Within DFT-PBE, S substituting for I (S_I) in a sheet of hafnium nitride iodide (1 in 8) (remark: doubtful) is found to have a work function φ of 5.19 eV. the monoclinic Al₃PAs₂ (0 1 0) surface (Cc) (11.9 Å film) was studied in DFT-PBEsol, where its ionization potential (IP) equals 5.44 eV. hexagonal boron nitride (P6̄m2) was studied in DFT-PBE (remark: doubtful), where its electron band mass equals 0.83 m_e. the trigonal SrMn₂P₂ (112̄0) surface (P3̄m1) (3.8 Å film) was studied in DFT-r2SCAN, where its density of states N(E) averaged over approximately E_F ± 0.2 eV equals 0.575 states/eV per atom, its near-E_F spin polarization equals -23.38 % and its largest local spin magnetic moment μ_spin equals 3.246 Bohr magnetons. orthorhombic Pb₄Zr₂HfTiO₁₂ (Amm2) was studied in B3LYP, where its calculated band gap equals 3.82 eV. A neutral Se antisite on the Ge site (Se_Ge) in a sheet of GeSSe (under -1% of biaxial strain in its plane, 36-atom cell) was studied in DFT-PBEsol, where its thickness d from the bottommost to the topmost atom equals 2.998 angstrom, its average nearest-neighbor outward relaxation at the defect site equals 0.073 angstrom and its maximum atomic displacement in the host lattice equals 0.107 angstrom. Within PET-OMat-S (machine-learned potential), the tetragonal HfCoNiSi₂ (1 0 0) surface (I4̄m2) (7.4 Å film) is found to have a surface energy per unit area of 2.17 J/m². A two-dimensional (2D) nanosheet of monoclinic germanium arsenide (1 layer) was studied in HSE06@PBE, where its calculated band gap equals 2.11 eV. In the lab, bulk GeAs (monoclinic layered, C2/m) shows a band gap of 0.8 eV (single crystal, 77 K, scanning tunnelling spectroscopy). Sb substituting for Te (Sb_Te) (site 3 of 3) in trigonal ordered MgS₀.₂₅Te₀.₇₅ (P3m1) (1 in 12) was studied in r²SCAN+rVV10 (remark: doubtful: the moment doesn't fit the electron count, so bands are partly filled on this k-mesh), where its calculated maximum gap around the Fermi energy equals 1.562 eV and its calculated energy gap between occupied and unoccupied states equals 0.000 eV. hcp cadmium (P6₃/mmc) was studied in PET-MAD-S 1.6 (machine-learned potential), where its cell volume per atom equals 22.3 Å3/atom. In experiments on Cd (P63/mmc), the volume is 21.59 Å³/atom (diffraction). Within HSE06@PBE, a neutral Se vacancy (next to 1 Bi and 2 Sb) in a sheet of BiSbSeTe2 (20-atom cell) (remark: doubtful) is found to have an ionization potential (IP) of 4.89 eV. Within DFT-HSE06, monoclinic Li₃InCo₂O₆ (C2/m) (remark: doubtful: it includes the strain energy of another functional's geometry) is found to have a ΔE_mix vs. R3̄m LiCoO₂ and R3̄m LiInO₂ of 55.72 meV atom⁻¹. Within DFT-PBE, the rhombohedral In₃Ga₂AsSb₄ (112̄0) surface (R3m) (4.5 Å film) is found to have a mean nearest-neighbor separation of 2.664 angstrom, an extent of the slab's atomic coordinates along the surface normal of 3.160 angstrom and a minimum distance between any two atoms of 2.459 angstrom. Within DFT-r2SCAN, the (100) surface of CaBe2Ge2 (P4/nmm) (8.1 Å film) (remark: doubtful: it includes the strain energy of another functional's geometry) is found to have a surface energy per unit area of 0.98 J/m². the trigonal lanthanum yttrium oxide (112̄0) surface (P3m1) (5.7 Å film) was studied in PBE0@PBE, where its calculated direct band gap equals 4.872 eV. Co3NiSi8 (Cmmm) was studied in DFT-PBEsol, where its a equals 7.539 angstrom, its unit cell dimension b equals 10.64 angstrom and its unit-cell parameter c equals 3.758 angstrom.